Calculated properties

GW (G0W0@r²SCAN) run on Sr2Sb2O2S3 (C2/m) finished: calculated minimum direct band gap = 2.04 eV, Z(VBM) = 0.77, quasi-particle pole strength at the conduction band bottom = 0.79, calculated Eg (with SOC) = 1.88 eV, calculated SOC-corrected minimum direct gap = 1.99 eV; vs experiment: Sr2Sb2O2S3 (P21/c): band gap = 2.44 eV (powder, diffuse reflectance)
r2SCAN run on Y2RaSi2O7F2 (P-1) finished: calculated minimum direct band gap = 5.64 eV, calculated Eg (with SOC) = 5.64 eV
r²SCAN+U+rVV10 run on CrAg5Br8 (Cmmm) finished: calculated minimum direct band gap = 0.73 eV
HSE06 run on NaSeF5 (Pnma) finished: calculated minimum direct band gap = 7.00 eV, calculated Eg (with SOC) = 6.95 eV
HSE06 run on GaICl6 (P2_1) finished: calculated minimum direct band gap = 3.48 eV, calculated Eg (with SOC) = 3.33 eV, calculated SOC-corrected minimum direct gap = 3.37 eV
HSE06 run on V2Sm5O12 (C2/m) (remark: 4f levels left out) finished: calculated minimum direct band gap = 1.73 eV
HSE06 run on AcKSiS4 (P2_1/m) finished: calculated minimum direct band gap = 3.86 eV, calculated Eg (with SOC) = 3.84 eV, calculated SOC-corrected minimum direct gap = 3.86 eV
HSE06 run on PaMnNaS4 (Imma) finished: calculated minimum direct band gap = 2.21 eV, calculated Eg (with SOC) = 1.98 eV
r²SCAN+U run on BaCo2V2O8 (R-3) finished: calculated minimum direct band gap = 2.75 eV
HSE06 run on Au2Ca6N3Cl (P-3m1) finished: calculated minimum direct band gap = 1.45 eV, calculated Eg (with SOC) = 1.33 eV, calculated SOC-corrected minimum direct gap = 1.33 eV
HSE06 run on Hg3CdF8 (Pm-3m) finished: calculated minimum direct band gap = 3.30 eV, calculated Eg (with SOC) = 2.94 eV, calculated SOC-corrected minimum direct gap = 2.94 eV
HSE06 run on TiGdO3 (Pnma) finished: calculated minimum direct band gap = 2.10 eV
HSE06 run on GaIn2LiI4 (P2/m) finished: calculated minimum direct band gap = 1.46 eV, calculated Eg (with SOC) = 1.31 eV, calculated SOC-corrected minimum direct gap = 1.40 eV
r2SCAN run on HfEuO3Cl (C2/m) finished: calculated minimum direct band gap = 0.43 eV, calculated Eg (with SOC) = 0.38 eV
HSE06 run on Ca3WN4 (Pmn21) finished: calculated minimum direct band gap = 3.87 eV, calculated Eg (with SOC) = 3.87 eV, calculated SOC-corrected minimum direct gap = 3.87 eV
r2SCAN run on TaLiO2F2 (P2_1/c) finished: calculated minimum direct band gap = 4.73 eV, calculated Eg (with SOC) = 4.61 eV
HSE06 run on RhMnSrO6 (P312) finished: calculated minimum direct band gap = 1.40 eV
HSE06 run on ZnB12H12 (P-1) finished: calculated minimum direct band gap = 5.67 eV, calculated Eg (with SOC) = 5.64 eV
HSE06 run on TaAmNaKO5 (P4/nmm) finished: calculated minimum direct band gap = 3.72 eV
HSE06 run on Sc2La2SrO7 (I4/mmm) finished: calculated minimum direct band gap = 5.06 eV, calculated Eg (with SOC) = 4.94 eV
r²SCAN+rVV10 run on AgLaP2Se6 (P-31c) finished: calculated minimum direct band gap = 1.81 eV
HSE06 run on Tl2MnTi2S6 (C2/m) finished: calculated minimum direct band gap = 1.34 eV, calculated Eg (with SOC) = 1.12 eV
HSE06 run on LiAg2BF6 (P1) finished: calculated minimum direct band gap = 3.59 eV, calculated Eg (with SOC) = 3.55 eV
HSE06 run on (NH3OH)2TiF6·2H2O (P2_1/c) finished: calculated minimum direct band gap = 5.87 eV, calculated Eg (with SOC) = 5.86 eV
HSE06 run on SnSr2BaCl8 (Pmmm) finished: calculated minimum direct band gap = 4.75 eV, calculated Eg (with SOC) = 4.56 eV, calculated SOC-corrected minimum direct gap = 4.66 eV
HSE06 run on C8H8N2 (P2_12_12_1) finished: calculated minimum direct band gap = 3.85 eV, calculated Eg (with SOC) = 3.85 eV
HSE06 run on UI2F (R3m) finished: calculated minimum direct band gap = 2.03 eV
HSE06 run on sodium cyanate (R3m) finished: calculated minimum direct band gap = 6.15 eV, calculated Eg (with SOC) = 5.95 eV
r²SCAN+rVV10 run on C22H4F10N4O2 (P-1) finished: calculated minimum direct band gap = 2.66 eV
HSE06 run on NaC3O3 (Fddd) finished: calculated minimum direct band gap = 1.61 eV, calculated Eg (with SOC) = 1.42 eV
r²SCAN+rVV10 run on In2TlBr2Cl (I4/mmm) finished: calculated minimum direct band gap = 1.28 eV, calculated Eg (with SOC) = 1.17 eV
HSE06 run on double perovskite BiNaCs2Br6 finished: calculated minimum direct band gap = 4.10 eV, calculated Eg (with SOC) = 3.11 eV, calculated SOC-corrected minimum direct gap = 3.40 eV